First-principles data

Crystal, Space group, expt., Theory, Lowest direct QP gap from one-shot GW starting from r2SCAN [eV], Lowest direct bandgap relative to the fundamental bandgap (one-shot GW from r2SCAN) [eV]
AgIrS2, P21/m, -, G0W0@r2SCAN, 1.77, 0.23
ScInO3, R-3, -, G0W0@r2SCAN, 5.48, 0.21
AgSbS2, R-3m, "AgSbS2 (miargyrite, monoclinic, Cc): band gap 1.72 eV (powder, diffuse reflectance spectroscopy)", G0W0@r2SCAN, 1.30, 0.83